First-principles data

At the PBE level, MgCd2PbO4 in Amm2 shows a CBM effective mass of 0.72 m₀. According to r2SCAN, antimony trifluoride in Pm-3m, #221 has a mean atomic volume of 21 Å³/atom. In experiments on SbF3 (Ama2), the volume is 16.76 Å³/atom (diffraction). At the PBE0 level, Ge3Si5 in Cm shows a calculated E_g^dir of 2.222 eV. At the LDA level, ordered Al0.25In0.75N in Cm, #8 (-1.5% biaxial strain in the (010) plane) (remark: doubtful) shows a m_h* (harmonic average over directions) of 0.346 m₀.